Calculated properties

[DFT-HSE06] NiO [R-3m]: calculated widest gap in the density of states around EF = 4.529 eV, calculated ε(lowest unoccupied) − ε(highest occupied) = 4.529 eV, max. atomic spin moment ms = 1.644 μ_B [experiment: band gap 3.86 eV (powder, diffuse reflectance), ordered moment 2 μB (rhombohedral, for Ni, neutron diffraction)]